Crystal, Space group, System, Functional, Remark, Result, experiment
wurtzite-type AlN with strontium substituted on 8.33% and germanium on 8.33% of the cation sites, -, "stress-free, one quasi-random Al40Sr4Ge4N48 cell", HSE06, not checked against measurements, a 3.172 Å; c-axis length 5.095 Å, -
wurtzite GaN with La on 33.3% of the cation sites, -, "(0001) film at -1% biaxial strain, one quasi-random Ga32La16N48 cell", r²SCAN+rVV10, not checked against measurements, a 3.397 Å; c-axis length 5.572 Å, -
rock salt GaN, -, stress-free, r²SCAN, -, a 4.218 Å, -
Ruddlesden-Popper Ca3Hf2O7, -, "(001) film at -2% biaxial strain, space group Cmc21, the ideal Ruddlesden-Popper cell's axes a ≤ b", PBEsol, not checked against measurements, lattice constant a 3.922 Å; length of lattice vector b 3.922 Å; cell length c 20.053 Å; V/f.u. 154.21 Å³; mean metal–anion–metal bridging angle between octahedra 145.5 degrees, -
RhTe (rhodium monotelluride), P63/mmc, -, PBEsol, -, lattice constant a 4.0086 Å; unit cell dimension c 5.6022 Å, "a = 3.99, c = 5.66 Å (NiAs type, X-ray diffraction)"
rutile TiO2 codoped with 1 Sc_Ti and 1 F_O per 8 f.u., -, "lowest arrangement found, stress-free, space group Imm2, the ideal rutile cell's axes a ≤ b", r²SCAN+rVV10, not checked against measurements, lattice constant a 4.612 Å; length of lattice vector b 4.612 Å; cell length c 2.993 Å; V/f.u. 31.83 Å³; maximum deviation of the cell angles from 90° 1.3 degrees, -
"(Mg, La) co-substituted perovskite SrTiO3 (1 Mg on Ti sites and 2 La on Sr sites per 8 formula units)", -, "lowest arrangement found, stress-free, space group P1, pseudocubic axes a ≤ b ≤ c", PBEsol, not checked against measurements, lattice constant a 3.890 Å; length of lattice vector b 3.895 Å; cell length c 3.911 Å; V/f.u. 59.26 Å³; mean metal–anion–metal bridging angle between octahedra 165.6 degrees; maximum deviation of the cell angles from 90° 0.2 degrees, -
a (110) superlattice of perovskite SrTiO3 and BaTiO3, -, "1 and 1 cation planes in turn, stress-free, space group Pm, pseudocubic axes a ≤ b", r²SCAN+rVV10, not checked against measurements, lattice constant a 3.960 Å; length of lattice vector b 3.960 Å; cell length c 3.931 Å; V/f.u. 61.64 Å³; mean metal–anion–metal bridging angle between octahedra 174.1 degrees; maximum deviation of the cell angles from 90° 0.1 degrees, -
"Gd/Nb co-substituted Pca2₁ HfO2 (Gd on 12.5% of cation sites, Nb on 12.5% of cation sites)", -, "stress-free, one quasi-random Hf24Gd4Nb4O64 cell", r²SCAN+rVV10, not checked against measurements, a 5.261 Å; unit-cell dimension along the b axis 5.054 Å; c-axis length 5.080 Å, -
"Ca-Ti co-doped h-BN-like AlN (8.33% Ca, 8.33% Ti of cation sites), constrained to be planar", -, "stress-free, one quasi-random Al40Ca4Ti4N48 cell", r²SCAN+rVV10, not checked against measurements, a 3.361 Å; c-axis length 4.227 Å, -
perovskite SrTiO3 with 1 Ti replaced by Zr in a supercell of 4 formula units, -, "(111) film at +2% biaxial strain, space group P1, pseudocubic axes a ≤ b ≤ c", PBEsol, not checked against measurements; for one orientation of the dopants, lattice constant a 3.970 Å; length of lattice vector b 3.977 Å; cell length c 4.003 Å; V/f.u. 63.16 Å³; mean metal–anion–metal bridging angle between octahedra 165.5 degrees; maximum deviation of the cell angles from 90° 1.5 degrees, -
"Gd–Ge co-doped polar o-phase HfO2 (Pca2_1) with Gd on 12.5% and Ge on 6.25% of cation sites, compensated by vacancies on 3.12% of O sites", -, "stress-free, one quasi-random Hf26Gd4Ge2O62 cell", r²SCAN+rVV10, not checked against measurements, a 5.237 Å; unit-cell dimension along the b axis 5.083 Å; c-axis length 5.100 Å, -
LuRu, Pm-3m, -, PBEsol, -, lattice constant a 3.286 Å, a = 3.329 Å (diffraction)
rock salt GaN with Sb on 4.17% of the cation sites, -, "stress-free, one quasi-random Ga46Sb2N48 cell", PBEsol, not checked against measurements; an electronic state is unsure, a 4.260 Å, -
CGaV2, P63/mmc, -, r²SCAN, -, lattice constant a 2.9166 Å; unit cell dimension c 12.7855 Å, "a = 2.93, c = 12.84 Å (MAX phase)"
perovskite BaTiO3 with 6 Ti replaced by Zr in a supercell of 8 formula units, -, "one quasi-random cell, stress-free, space group Cmc21, pseudocubic axes a ≤ b ≤ c", PBEsol, not checked against measurements, lattice constant a 4.123 Å; length of lattice vector b 4.123 Å; cell length c 4.163 Å; V/f.u. 70.77 Å³; mean metal–anion–metal bridging angle between octahedra 172.5 degrees; maximum deviation of the cell angles from 90° 0.1 degrees, -
rutile TiO2 with 1 Gd for Ti and 1 interstitial H in 8 formula units, -, "lowest arrangement found, stress-free, space group P1, the ideal rutile cell's axes a ≤ b", LDA, not checked against measurements, lattice constant a 4.572 Å; length of lattice vector b 4.716 Å; cell length c 3.003 Å; V/f.u. 32.33 Å³; maximum deviation of the cell angles from 90° 2.9 degrees, -
wurtzite-type GaN with magnesium substituted on 4.17% and tantalum on 2.08% of the cation sites, -, "stress-free, one quasi-random Ga45Mg2TaN48 cell", LDA, not checked against measurements, a 3.166 Å; c-axis length 5.149 Å, -
"anatase TiO2:Nd (2 Nd replacing Ti, 1 O vacancy, 8-formula-unit cell)", -, "lowest arrangement found, stress-free, space group P1, the ideal anatase cell's axes a ≤ b", r²SCAN+rVV10, not checked against measurements; the anatase cell is probably only metastable; the anatase cell is partly reconstructed, lattice constant a 3.717 Å; length of lattice vector b 3.945 Å; cell length c 10.781 Å; V/f.u. 38.89 Å³; maximum deviation of the cell angles from 90° 9.1 degrees, -
polar orthorhombic (Pca21) Hf0.5Zr0.5O2 with Ge on 18.8% of the cation sites, -, "stress-free, one quasi-random Hf13Zr13Ge6O64 cell", PBEsol, not checked against measurements; the polar phase is strongly distorted, a 5.339 Å; unit-cell dimension along the b axis 4.953 Å; c-axis length 5.029 Å, -
Ce-doped polar orthorhombic HfO2 (Pca2₁) with Ce on 12.5% of cation sites, -, "stress-free, one quasi-random Hf28Ce4O64 cell", r²SCAN, -, a 5.289 Å; unit-cell dimension along the b axis 5.085 Å; c-axis length 5.120 Å, -
wurtzite-type GaN with calcium substituted on 4.17% and zirconium on 4.17% of the cation sites, -, "stress-free, one quasi-random Ga44Ca2Zr2N48 cell", HSE06, not checked against measurements, a 3.228 Å; c-axis length 5.208 Å, -
wurtzite-type GaN with calcium substituted on 16.7% and silicon on 16.7% of the cation sites, -, "(0001) film at +2% biaxial strain, one quasi-random Ga32Ca8Si8N48 cell", r²SCAN, not checked against measurements, a 3.306 Å; c-axis length 5.146 Å, -
"zinc and molybdenum co-doped AlN, rocksalt phase, at 6.25% and 2.08% of the cation sites, respectively", -, "stress-free, one quasi-random Al44Zn3MoN48 cell", PBEsol, not checked against measurements, a 4.072 Å, -
wurtzite GaN with Sc on 25% of the cation sites, -, "(0001) film at +2% biaxial strain, one quasi-random Ga36Sc12N48 cell", r²SCAN, not checked against measurements, a 3.339 Å; c-axis length 5.114 Å, -
wurtzite GaN with 16.7% La on the cation sublattice, -, "(0001) film at -2% biaxial strain, one quasi-random Ga40La8N48 cell", LDA, not checked against measurements, a 3.219 Å; c-axis length 5.363 Å, -
wurtzite Al0.75Sc0.25N with 8.33% Ga on the cation sublattice, -, "(0001) film at +2% biaxial strain, one quasi-random Al32Sc12Ga4N48 cell", r²SCAN+rVV10, not checked against measurements, a 3.288 Å; c-axis length 4.919 Å, -
anatase TiO2 supercell of 8 formula units with 1 Y substituting for Ti and 1 F for O, -, "lowest arrangement found, stress-free, space group Cm, the ideal anatase cell's axes a ≤ b", LDA, not checked against measurements; functionals give different space groups, lattice constant a 3.744 Å; length of lattice vector b 3.780 Å; cell length c 9.952 Å; V/f.u. 35.21 Å³; maximum deviation of the cell angles from 90° 0.7 degrees, -
Ge-doped polar orthorhombic Hf0.5Zr0.5O2 (Pca2₁) with Ge on 6.25% of cation sites, -, "(001) film at +2% biaxial strain, one quasi-random Hf15Zr15Ge2O64 cell", PBEsol, not checked against measurements, a 5.372 Å; unit-cell dimension along the b axis 5.115 Å; c-axis length 4.988 Å, -
sphalerite-type ZnO with Cd occupying 4.17% of the cation sublattice, -, "stress-free, one quasi-random Zn46Cd2O48 cell", LDA, not checked against measurements, a 4.510 Å, -
anatase TiO2 with 2 Gd for Ti and 1 O vacancy in 12 formula units, -, "lowest arrangement found, stress-free, space group P1, the ideal anatase cell's axes a ≤ b", LDA, not checked against measurements; the anatase cell is partly reconstructed, lattice constant a 3.576 Å; length of lattice vector b 3.588 Å; cell length c 10.658 Å; V/f.u. 33.22 Å³; maximum deviation of the cell angles from 90° 12.9 degrees, -
GaN constrained to the flat-layered hexagonal structure with Sc (41.7% of total cations) segregated to every second cation layer along [0001], -, "stress-free, Ga28Sc20N48 cell", r²SCAN, -, a 3.510 Å; c-axis length 4.495 Å, -